Computed values

Sb8S3 in R-3m, rhombohedral was studied in r2SCAN+D4, where its ρ equals 5.76 g/cm^3, its formation energy ΔEcp relative to the most competing phases equals 62 meV atom⁻¹ and its N(EF) equals 0.05 per eV per atom.
Within r2SCAN meta-GGA, Zr5O2N5 (20-3) in C2/m, monoclinic is found to have a surface formation energy of 1.6 J/m^2.
Within r2SCAN+U, MgMo2O2(PO4)2 in P1, triclinic is found to have a net spin moment of 0.0 μB per atom.
Within DD-RSH-CAM, zinc-blende BeS in F-43m, cubic is found to have a calculated Eg (DD-RSH-CAM) of 4.70 eV. Experiment gives BeS (F-43m) a band gap of 5.5 eV.
Cd5Al2Te8 in I-4m2, tetragonal was studied in DD-r2SCANH with spin-orbit coupling, where its calculated VBM–CBM gap equals 2.0 eV.
V3Sb4 in C2/m, monoclinic was studied in r2SCAN meta-GGA, where its ρ equals 7.13 g/cm^3, its formation energy ΔEcp relative to the most competing phases equals -12 meV atom⁻¹, its energy of cohesion equals 3.70 eV atom⁻¹ and its N(EF) equals 0.20 per eV per atom.
Ta3Nb2 (105) in I4/mmm, tetragonal was studied in r2SCAN+rVV10, where its work function equals 4.8 eV.
Within r2SCAN meta-GGA, HgGa4As4S in I-4, tetragonal is found to have a ρ of 5.77 g/cm^3, a formation energy ΔEcp relative to the most competing phases of 62 meV atom⁻¹ and an energy of cohesion of 2.99 eV atom⁻¹.
Within r2SCAN+U, a neutral vacant manganese site in K2CeMnO4 in P2/c, monoclinic (Mn-rich chemical potentials) is found to have a formation energy of 2.9 eV.
Mn5Ge in P-1, triclinic was studied in r2SCAN meta-GGA, where its volume per atom equals 14 Å³/atom.
Within an optimally tuned hybrid, liberite (Li2BeSiO4) is found to have a calculated VBM–CBM gap of 10.1 eV.
Ti4Al in Imma, orthorhombic was studied in DFT (PBEsol), where its volume per atom equals 16 Å³/atom.
Zr3ZnO in Cmcm, orthorhombic was studied in r2SCAN meta-GGA, where its enthalpy of formation equals -1.3 eV atom⁻¹.
Y6In2O in P-3m1, trigonal was studied in r2SCAN meta-GGA, where its maximum magnetic moment on an individual atom equals 0.17 Bohr magnetons, its magnetisation μ0M equals 0.18 T and its unsigned degree of spin polarisation at EF equals 36 %.
Within r2SCAN meta-GGA, K2PtSe2 in Immm is found to have a high-frequency dielectric constant ε∞ (r2SCAN) of 5.56.
Zn2SiTe4 in I-4, tetragonal was studied in r2SCAN meta-GGA, where its net spin moment equals 0.0 μB per atom.
Ta3AlC in Cmcm, orthorhombic was studied in r2SCAN meta-GGA, where its ρ equals 13.09 g/cm^3, its formation energy ΔEcp relative to the most competing phases equals 35 meV atom⁻¹, its energy of cohesion equals 7.49 eV atom⁻¹ and its N(EF) equals 0.34 per eV per atom.
Within HSE06 hybrid DFT, Th2N2Te in I4/mmm, tetragonal is found to have a calculated smallest valence-to-conduction band separation at the same k-point of 2.34 eV.
ScZr2Bi in I-4, tetragonal was studied in r2SCAN meta-GGA, where its enthalpy of formation equals -0.4 eV atom⁻¹.
Within HSE06 hybrid DFT, SiTe in R-3m, rhombohedral is found to have a calculated VBM–CBM gap of 0.0 eV. As measured, SiTe (amorphous) has an optical gap of 1.24 eV (mobility edge to mobility edge transition, pump-probe reflectivity).
Within r2SCAN+D4, Nd4C2O (0001) in R-3m, rhombohedral is found to have a surface formation energy of 0.6 J/m^2.
HfNbC2 in R-3m, rhombohedral was studied in r2SCAN meta-GGA, where its ρ equals 10.38 g/cm^3, its formation energy ΔEcp relative to the most competing phases equals -5 meV atom⁻¹, its energy of cohesion equals 7.90 eV atom⁻¹ and its N(EF) equals 0.31 per eV per atom.
full-Heusler Ru2TiGe (100) was studied in r2SCAN meta-GGA, where its work function equals 3.5 eV.
Cs2HgNiCl6 in I4/mmm was studied in r2SCAN+rVV10, where its net spin moment equals 0.0 μB per atom.
Within HSEsol, Y2ZrO5 in Pnma, orthorhombic is found to have a net spin moment of 0.0 μB per atom.
Mg2Ni3P (0001) in R-3m, rhombohedral (spin-paired calculation) was studied in r2SCAN+rVV10, where its work function equals 3.4 eV.
Within r2SCAN meta-GGA, the (100) surface of BaPdGe3 in I4mm is found to have a work function of 3.6 eV.
Within r2SCAN meta-GGA, ThAu2Al2 in I4/mmm is found to have a net spin moment of 0.0 μB per atom.
Within r2SCAN meta-GGA, ZrPt8 (110) in I4/mmm, tetragonal is found to have a surface formation energy of 1.9 J/m^2.
Y2SiO5 in C2/c, monoclinic was studied in HSE06 hybrid DFT, where its εs equals 9. Measurements on Y2SiO5 (monoclinic, C2/c) find a static permittivity of 10.39 (single crystal, along b, 296 K, multi-mode whispering gallery microwave resonator).
TiV3 in Fm-3m, cubic was studied in r2SCAN meta-GGA, where its enthalpy of formation equals 0.0 eV atom⁻¹.
La4CoBr5 in C2/m, monoclinic was studied in r2SCAN meta-GGA, where its modulus of rigidity (G) equals 11 GPa and its Young's modulus equals 27 GPa.